pyrite-type CdSe$_2$ / GGA-PBE / computed E$_g$ (direct): 0.709 eV
Cu2ZnSnS4 [I-4] / GGA-PBE / computed E$_g$ (direct): 0.191 eV
moschelite (HgI) [I4/mmm] / GLLB-SC / computed E$_g$ (direct): 2.640 eV
InBPSb [R3m], pressurized to 1.5 GPa / HSE06@PBE / computed E$_g$ (direct): 1.389 eV
emplectite CuBiS$_2$, (001)-plane biaxial strain: +2.4% / GGA-PBE / computed E$_g$ (direct): 0.508 eV; vs observed: unstrained CuBiS2 (Pnma): band gap 1.65 eV (approximate value)
Na$_3$AgH$_4$O$_4$ [Cm], -1.5% strain applied along the [010] axis / HSE06@PBE / computed E$_g$ (direct): 2.987 eV
Al$_3$B$_5$N$_8$ [Amm2] / rev-vdW-DF2 / computed E$_g$ (direct): 2.521 eV
ordered MoS$_{0.25}$Se$_{1.25}$Te$_{0.5}$ [Pm], -2.25% strain applied along the [010] axis / HSE06 / computed E$_g$ (direct): 1.462 eV
Ti$_2$N$_2$O [Cmc2$_1$] / HSE06 / computed E$_g$ (direct): 3.242 eV
TaO$_2$H [P4/mmm], using the TaO$_2$F cell parameters / HSE06@PBE / computed E$_g$ (direct): 2.899 eV
ordered GaTe$_{0.5}$Se$_{0.25}$S$_{0.25}$, free-standing 2D crystal, uniaxial ε = -1% along the shortest lattice translation / GGA-PBE / computed E$_g$ (direct): 1.527 eV
ordered Ge$_{0.25}$Si$_{0.75}$ [P3m1], (0001)-plane biaxial strain: -2.4% / PBE0 / computed E$_g$ (direct): 2.436 eV
MgPbZnS$_3$ [Imm2] / rev-vdW-DF2 / computed E$_g$ (direct): 1.740 eV
SnSi7C8 [P3m1], +2.4% biaxial strain in the (0001) plane / r²SCAN+SOC / computed E$_g$ (direct): 2.994 eV
Rb$_6$OBr$_4$ [R-3c] / HSE06+D3(BJ) / computed E$_g$ (direct): 2.635 eV
In2Ga2AlN5 [R3m], on the lattice of Sc2Ga2AlN5 / LDA / computed E$_g$ (direct): 1.718 eV
Se [P3121], -2.4% biaxial strain in the (0001) plane / revPBE+D3(BJ) (remark: doubtful: the gap is so narrow that the bands may be crossed or inverted) / computed E$_g$ (direct): 0.116 eV; vs observed: unstrained Se (P3221): smallest direct gap 1.95 eV (at an unstated temperature)
perovskite BaSnO$_3$, +1% strain applied along the [111] axis / GGA-PBE / computed E$_g$ (direct): 1.283 eV; vs observed: unstrained BaSnO3 (cubic perovskite, Pm-3m): smallest direct gap 3.57 eV (single crystal, 300 K, STEM-EELS)
ordered In$_{0.25}$Ga$_{0.25}$Al$_{0.5}$Sb$_{0.25}$As$_{0.75}$ [Pm], pressurized to 3 GPa / r²SCAN / computed E$_g$ (direct): 0.262 eV
ordered Sn$_{0.5}$Ge$_{0.5}$O [P4/nmm], (001)-plane biaxial strain: -0.75% / mBJ / computed E$_g$ (direct): 2.640 eV
cubic K$_3$Sb, pressurized to 4 GPa / HSE06@PBE / computed E$_g$ (direct): 2.688 eV; vs observed: K3Sb (cubic, Fm-3m): band gap 1.4 eV (p-type)
WMoO6 [P21], +1.5% uniaxial strain along [100] / r²SCAN (remark: doubtful: the cells may differ in a second way, such as a distortion that only some of them made, so their differences needn't come from the stated change) / computed E$_g$ (direct): 1.721 eV
ordered Ga$_{0.5}$Al$_{1.5}$O$_3$ [Cm] / GGA-PBEsol / computed E$_g$ (direct): 4.061 eV; vs observed: Ga0.5Al1.5O3 (alloy, R-3c): band gap 7.88 eV (film, XPS energy-loss onset)
tetragonal BaTiO$_3$, -0.5% strain applied along the [100] axis / HSE06 / computed E$_g$ (direct): 3.682 eV; vs observed: unstrained BaTiO3 (P4mm): smallest direct gap 3.05 eV (298 K, optical absorption)